Compound & Space group & System & Theory & Remark & Result & expt. \\
\hline
TaCsF$_3$ & No. 194 & - & mBEEF & doubtful: it includes the strain energy of another functional's geometry & energy of formation -2.25 eV/atom & - \\
ordered TiW$_{0.5}$Mo$_{0.5}$Co$_4$ & No. 156 & - & PBEsol & - & volume 11.7 Å³/atom & - \\
C$_{18}$H$_8$N$_4$O$_2$ & No. 14 & at 1 GPa & DSH & - & calculated band gap 2.98 eV & - \\
AgGaSe2 & Ibam & - & LDA & doubtful & mean electron mass 0.15 m_e & - \\
In$_3$Sb$_2$As & No. 119 & - & MACE-MPA-0 (machine-learned potential) & - & volume 33.9 Å³/atom & - \\
ZnCdMgSe$_2$S & No. 4 & - & SevenNet-l3i5 (machine-learned potential) & - & energy relative to the C2 order -0.245 meV/atom & - \\
CoTeMoO6 & P21212 & - & r²SCANh & not the ground state & largest spin moment on one atom 2.748 μB & ordered moment 3.59 μB (for Co, 2 K, powder neutron diffraction) \\
WTl$_2$Br$_6$ & No. 225 & -1% biaxial strain in the (111) plane & PET-OMat-S (machine-learned potential) & - & volume 33.5 Å³/atom & - \\
LuPdAl & Pnma & -1.5% uniaxial strain along [001] & r²SCAN+SOC & - & density of states within about 0.4 eV of the Fermi level 0.430 states/eV per atom & - \\
ordered Ti$_{0.5}$Hf$_{0.5}$Mn$_2$ & No. 164 & - & SevenNet-0 (machine-learned potential) & - & shear modulus (Hill average) 32.18 GPa; Young's modulus (Hill average) 91.20 GPa; elastic constant C11 247.6 GPa; elastic constant C12 168.0 GPa; elastic constant C13 152.7 GPa; elastic constant C33 215.4 GPa & - \\
ordered Cs$_{0.5}$K$_{0.5}$CaSb & No. 99 & - & r²SCAN & - & onset of strong absorption (10 per μm) 2.379 eV; reflectance at 589 nm 27.29 %; refractive index at 589 nm 3.186; extinction coefficient at 589 nm 0.072; refractive index at 193 nm 1.029; extinction coefficient at 193 nm 1.280 & - \\
Ni$_2$Y & No. 227 & - & LAK & - & density of states within about 0.2 eV of the Fermi level 0.486 states/eV per atom & - \\
SnCr$_2$Nb$_6$ & No. 44 & +1.5% biaxial strain in the (001) plane & r²SCAN & - & density of states within about 0.2 eV of the Fermi level 0.988 states/eV per atom; energy relative to the unstrained cell 5.814 meV/atom; mean in-plane stress, positive in tension 3.896 GPa & - \\
Sr2WTiO6 & C2/m & - & PBEsol & without LO-TO splitting & top optical phonon 790 cm-1 & - \\
Na$_3$PO$_4$ & No. 121 & - & AM05 & doubtful & hole mass (harmonic mean over directions) 6.628 m_e & - \\
C$_4$H$_8$N$_2$O$_2$Se & No. 2 & at 3 GPa & r²SCAN+D3(BJ) & - & hole mass (harmonic mean over directions) 2.735 m_e & - \\